Computed values

Crystal, Space group, Case, measured, Method, Remark, Result
CdHgBr2I2, "P-4m2, #115", under uniaxial strain of +0.5% in the [110] direction, -, B3LYP, -, computed minimum vertical band gap 2.453 eV
magnesium metasilicate, "C2/m, #12", -3% biaxial strain parallel to (100), unstrained MgSiO3 (Pbca): volume = 10.41 Å³/atom (diffraction), MACE-MPA-0 (machine-learned potential), -, volume per atom 10.5 Å³ per atom
Na9Ga4, Cmcm, -4.5% biaxial strain in the (001) plane, -, LDA, -, N(E) within ~0.4 eV of E_F 0.445 states/eV per atom
Cd2AsI, "R3m, #160", -, -, LDA, doubtful, "stiffness matrix element C44 3.15 GPa; Poisson's ratio (Voigt–Reuss–Hill average) 0.389; speed of sound (longitudinal, polycrystalline) 2.700 km s⁻¹; shear sound speed (polycrystalline) 1.149 km s⁻¹; Debye temperature from elastic constants 123.2 K"
tetragonal rutile tin dioxide, -, -, "shear modulus = 101.7 GPa, Young's modulus = 263 GPa (298 K), C11 = 262 GPa (single crystal, ultrasonic pulse superposition), C12 = 177.2 GPa (single crystal), C13 = 155.5 GPa (cassiterite (rutile structure), 298 K)", PBE, -, G_VRH 84.00 GPa; Young's modulus (Voigt–Reuss–Hill average) 216.6 GPa; stiffness matrix element C11 208.8 GPa; stiffness matrix element C12 139.9 GPa; stiffness matrix element C13 127.3 GPa
GeSnBr2I2, "R3m, #160", under uniaxial strain of +1.2% in the [1-100] direction, -, PBE, doubtful, m_h* (harmonic average over directions) 2.164 m_0
SrPdGa3, "Cmcm, #63", under uniaxial strain of +1% in the [100] direction, -, LDA, -, computed band gap 0.00 eV
Pb2TiNbO6, "P4/mmm, #123", "-4.5% strain along [110], no Poisson relaxation", -, PBEsol, doubtful, strain-induced change in total energy 25.26 meV per atom
Ti2MnOs, "Fm-3m, #225", external pressure of 1.5 GPa, -, PBE, without LO-TO splitting, highest-frequency Γ mode without LO–TO splitting 296 cm^-1
Sc3BN4, "R-3m, #166", -, -, PBEsol, -, volume per atom 9.7 Å³ per atom
FeGe2, Fmmm, -2% biaxial strain in the (001) plane, -, PBEsol, doubtful, strain-induced change in total energy 11.93 meV per atom
Pb4S3Se, Imma, -, -, PBEsol, -, energy relative to the ordered P4/mmm structure -0.714 meV per atom
CrMnTe2, "P-3m1, #164", -, -, r2SCAN, doubtful: it relaxed to a cell whose proportions differ from the given one's by over 8%, magnetic moment per atom 2.23 μB per atom
ThAu2Al2, "P4/nmm, #129", +0.75% biaxial strain parallel to (110), -, r2SCAN, -, lowest optical phonon frequency at Γ (imaginary shown as negative) 56.48 cm^-1
InGaCl2Br2, "C2/m, #12", -, -, rev-vdW-DF2, -, avg. NN distance at the In site (10 neighbors) 3.465 Å
InGaNAs, "Pm, #6", "+1% biaxial strain in (001), no Poisson relaxation", -, PBE, -, N(E) within ~0.4 eV of E_F 0.115 states/eV per atom; strain-induced change in total energy 1.978 meV per atom; half-trace of the in-plane stress tensor (compression negative) 1.678 GPa